DFT results

Calculations on BeTe [Fm-3m] with GGA-PBEsol yield an average volume per atom of 18.7 Å^3/atom.
Calculations on Y2SbO2 [I4/mmm] with SevenNet-l3i5 (machine-learned potential) yield an average volume per atom of 20.1 Å^3/atom.
With rev-vdW-DF2, we obtain for Sc2InYN4 [Cmmm] an average volume per atom of 12.6 Å^3/atom.
Calculations on Sr2Pb [Fm-3m] with GGA-PBEsol yield an average volume per atom of 42.4 Å^3/atom. When Sr2Pb (Pnma) is measured, the volume is 38.47 Å³/atom (diffraction).
Calculations on Ga2AlN3 [I-4m2] (pressure: 7.5 GPa) with GGA-PBEsol yield an average volume per atom of 10.7 Å^3/atom.
With r2SCAN+SOC, we obtain for W [P6/mmm] an average volume per atom of 16.3 Å^3/atom. When W (Im-3m) is measured, the volume is 15.85 Å³/atom (diffraction).
With r2SCAN+SOC, we obtain for YPbGe [Pm] an average volume per atom of 25.0 Å^3/atom.
Calculations on MgZrTeO6 [P312] (+2% biaxial strain in the (11-20) plane) with PET-MAD-S 1.6+D3(BJ) (machine-learned potential) yield an average volume per atom of 12.2 Å^3/atom.
Calculations on Al2S2Se [I4_1md] with r²SCAN yield an average volume per atom of 24.6 Å^3/atom.
Calculations on ZrTaHf2 [Fm-3m] with GGA-PBEsol yield an average volume per atom of 20.3 Å^3/atom.
With GFN1-xTB (tight binding), we obtain for SnGe2Si5 [Pmm2] (-3.6% biaxial strain in the (100) plane) an average volume per atom of 22.8 Å^3/atom.
Calculations on RbNa2SbO4 [I-42m] (under biaxial strain of +1% in the (001) plane) with GGA-PBEsol yield an average volume per atom of 17.2 Å^3/atom.
Calculations on Ru2CoAl4 [R-3m] (uniaxial [11-20] strain of -1%) with GGA-PBEsol yield an average volume per atom of 14.0 Å^3/atom.
With r²SCAN, we obtain for BGa4P4Sb [R3m] an average volume per atom of 20.1 Å^3/atom.
Calculations on CaLaPt [Cmcm] with BEEF-vdW yield an average volume per atom of 32.1 Å^3/atom.
Calculations on KCuF2 [I-42d] with r²SCAN yield an average volume per atom of 15.3 Å^3/atom.